Calculated properties

- YPd (space group Cmcm): PBEsol transverse speed of sound in a polycrystal 2.004 km/s, elastic Debye temperature 240.9 K
- Re$_3$Si (space group Fm-3m): r2SCAN elastic constant C44 68.93 GPa, Poisson's ratio (Hill average) 0.411, longitudinal speed of sound in a polycrystal 4.930 km/s, transverse speed of sound in a polycrystal 1.915 km/s, elastic Debye temperature 268.0 K
- rock-salt calcium oxide, (110)-plane biaxial strain: -2.4%: r2SCAN hole mass (harmonic mean over directions) 0.884 m_e, energy relative to the unstrained cell 13.05 meV/atom, mean in-plane stress, positive in tension -6.526 GPa
- fct iron platinum, under 2 GPa: PBEsol density of states within about 0.2 eV of the Fermi level 0.635 states/eV per atom, mean Fermi velocity 5.048 10⁵ m/s, spin polarisation near the Fermi level -34.27 %, largest spin moment on one atom 2.819 μB, magnetocrystalline anisotropy (positive for an easy axis) 1.491 meV/atom, magnetocrystalline anisotropy per volume (positive for an easy axis) 17.99 MJ/m³ [measured: FePt (L1_0, P4/mmm) at ambient pressure: magnetic anisotropy constant 7 MJ/m³ (uniaxial); FePt (P4/mmm): ordered moment 2.8 μB (for Fe, by neutron diffraction, on a bulk sample)]
- Pt$_5$S (space group C2/m): PBEsol elastic Debye temperature 244.5 K
- NaYSSe (space group R3m): HSE06+BSE binding energy of the lowest direct exciton 0.546 eV, energy of the lowest bright exciton 3.265 eV, onset of strong absorption (10 per μm) 3.091 eV, reflectance at 589 nm 20.36 %, refractive index at 589 nm 2.644
- V$_2$MoNi (space group P4/mmm): PET-OMat-S (machine-learned potential) elastic constant C44 77.69 GPa, Poisson's ratio (Hill average) 0.333, longitudinal speed of sound in a polycrystal 6.086 km/s, transverse speed of sound in a polycrystal 3.044 km/s, elastic Debye temperature 428.4 K
- Li$_2$Al$_2$SeTe$_3$ (space group C2): r2SCAN mean electron effective mass 0.37 electron masses
- Ga$_5$N$_2$PSb$_2$ (space group R3m): r2SCAN density of states within about 0.2 eV of the Fermi level 0.130 states/eV per atom
- Ca3MgMo4O16 (space group C2): PBEsol volume 12 Å³ per atom
- Ba$_2$LaIrO$_6$ (space group C2/m), (001)-plane biaxial strain: -1%: r2SCAN longest distance from O to its first shell of neighbours 1.975 Å, strain normal to the (001) plane 1.242 %
- InSnS$_3$ (space group C2/m), fixed InGeS$_3$ cell: r²SCAN+D3(BJ) hole mass (harmonic mean over directions) 0.655 m_e
- InSc$_3$O$_6$ (space group Cm): HSE06 computed band gap 5.2 eV
- Rb$_2$YBiS$_4$ (space group P2/m): r2SCAN transverse speed of sound in a polycrystal 2.458 km/s, elastic Debye temperature 267.1 K
- CoPt2Pd2 (space group I4/mmm), at 5 GPa: PBEsol change in volume -1.982 %
- Pd$_5$Cu (space group P4/mmm): PBEsol density of states within about 0.2 eV of the Fermi level 1.773 states/eV per atom
- Ba2Lu2O5 (space group P4/mmm): MACE-MPA-0 (machine-learned potential) formation energy -3.3 eV per atom
- C$_{12}$H$_{10}$I$_2$CdN$_2$O$_4$ (space group P-1): HSE06+D3 volume 13 Å³ per atom
- TaTiWMo$_5$ (space group I4mm): PET-OMat-S (machine-learned potential) formation energy -0.1 eV per atom
- VSTe (space group R-3m): rev-vdW-DF2 density 5.497 g/cm³, mean distance to the nearest neighbour 2.466 Å, lattice constant a 3.409 Å, lattice constant c 37.93 Å, mean distance from the V site to its 3 nearest neighbours 2.336 Å
- Cr$_3$Pd (space group Pm-3n), fixed V$_3$Pd cell: AM05 (remark: doubtful) density of states within about 0.2 eV of the Fermi level 1.678 states/eV per atom
- tetragonal yttrium niobate (space group I4$_1$/a), (001)-plane biaxial strain: +1%: PBEsol median energy of the optical transitions 7.823 eV, energy relative to the unstrained cell 2.271 meV/atom, mean in-plane stress, positive in tension 3.257 GPa
- CH$_4$N$_2$Se (space group P4/nmm): SOGGA11 hole mass (harmonic mean over directions) 2.402 m_e
- MnHg$_3$Se$_4$ (space group P-43m): MACE-MPA-0 (machine-learned potential) bulk modulus 41 GPa
- SrMgIn$_2$Ga$_2$ (space group P-3m1): LDA (remark: doubtful: it includes the strain energy of another functional's geometry) formation energy -0.3 eV per atom
- PbTiAs2O8 (space group C2/m), +4.5% biaxial strain in the (010) plane: PBEsol (remark: doubtful) hole mass (harmonic mean over directions) 2.163 m_e
- BaOsF6 (space group R-3): HSE06 (remark: doubtful: the run may have ended in a false, metastable or unconverged electronic or spin state) lowest optical phonon at the zone centre (negative if imaginary) -270.8 cm⁻¹
- C$_6$H$_{10}$ClNPbS$_2$ (space group P-1): r²SCAN+D3(BJ) computed band gap 3.4 eV
- Ru$_3$Cu$_2$Co$_2$ (space group C2/m): PBEsol mean distance from the Cu site to its 12 nearest neighbours 2.590 Å
- CoPd$_2$ (space group Cmcm): PBEsol net magnetic moment 0.9 μB per atom
- Ag$_2$P$_2$Se$_7$ (space group C2/m): WC (remark: doubtful: it includes the strain energy of another functional's geometry) formation energy 0.2 eV per atom
- Hf$_2$CrMn (space group Fm-3m): PBEsol formation energy 0.0 eV per atom